First-principles data

CsVBr3 in P63/mmc, +4.5% biaxial strain in the (10-10) plane, other dimensions held
functional: RPBE
remark: not the ground state
net magnetic moment μ: 0.60 μ_B/atom

murdochite-type Ni6MnO8
functional: HSEsol
remark: not the ground state
net magnetic moment μ: 1.00 μ_B/atom

alpha′-CoFe
functional: PBEsol
net magnetic moment μ: 2.24 μ_B/atom
lab value: saturation moment per atom = 2.35 μB (CuZn type, 0 K, ordered state)

ZnFeO2 in Pmmm, #47
functional: rSCAN
net magnetic moment μ: 0.00 μ_B/atom

Fe2CuAl in Pmmm, #47
functional: RPBE
net magnetic moment μ: 1.13 μ_B/atom
lab value: Fe2CuAl (F-43m): saturation moment per atom = 0.825 μB (polycrystal, 5 K, SQUID magnetometry at 5 T)

BaMn5O7 in P63mc
functional: PBE+U
net magnetic moment μ: 1.77 μ_B/atom

Cr3BGe in I4/mcm, #140
functional: PBE
net magnetic moment μ: 0.00 μ_B/atom

MnHgSSe in P3m1, #156, 0.5 GPa
functional: PBEsol
net magnetic moment μ: 1.24 μ_B/atom

MnZn3 in Pm-3m, #221
functional: PBE
remark: not the ground state
net magnetic moment μ: 0.66 μ_B/atom

B1 FeO, +2.4% equibiaxial strain in (111), other strain components zero
functional: r2SCAN
net magnetic moment μ: 2.00 μ_B/atom

MnSiN2 in Pna21, #33
functional: RPBE
net magnetic moment μ: 0.00 μ_B/atom

HfZrCo6B in P4mm, -3.6% biaxial strain in the (100) plane
functional: PBE
net magnetic moment μ: 0.29 μ_B/atom

CoAgCu2 in P4/mmm, #123, 7.5 GPa
functional: r2SCAN+rVV10
net magnetic moment μ: 0.45 μ_B/atom

MnFe2Pd3 in P2/m
functional: r2SCAN
net magnetic moment μ: 1.90 μ_B/atom

CsK2Fe2O4 in Cmcm, #63
functional: r2SCAN
net magnetic moment μ: 0.78 μ_B/atom

layered perovskite K2MnF4, under uniaxial strain of -1.5% in the [110] direction
functional: r2SCAN
net magnetic moment μ: 0.00 μ_B/atom

Mn2SeTe in R3m, #160, FM ordering
functional: PBEsol
net magnetic moment μ: 2.40 μ_B/atom

V3Ti2Ge3 in P63/mcm, on the lattice of Hf3Ti2Ge3
functional: PBEsol
net magnetic moment μ: 0.34 μ_B/atom

CrAsSe4, freestanding sheet, +1.5% in-plane biaxial strain
functional: HSEsol
remark: doubtful: the k-mesh, or the interpolation on it, may be too coarse
net magnetic moment μ: 0.43 μ_B/atom

Mn3Pt in P-4m2, #115, -2.25% equibiaxial strain in (001), other strain components zero
functional: r2SCAN
net magnetic moment μ: 0.00 μ_B/atom

MnSe in Fm-3m, #225, 3 GPa
functional: PBE
net magnetic moment μ: 2.14 μ_B/atom

V6GaSi in Pm-3, +1.5% biaxial strain in the (001) plane
functional: PBE
net magnetic moment μ: 0.00 μ_B/atom

VSiCSn, freestanding sheet
functional: RPBE
remark: not the ground state
net magnetic moment μ: 0.97 μ_B/atom

ScMn5Sn2C2 in I4/mmm, #139
functional: PBEsol
net magnetic moment μ: 1.37 μ_B/atom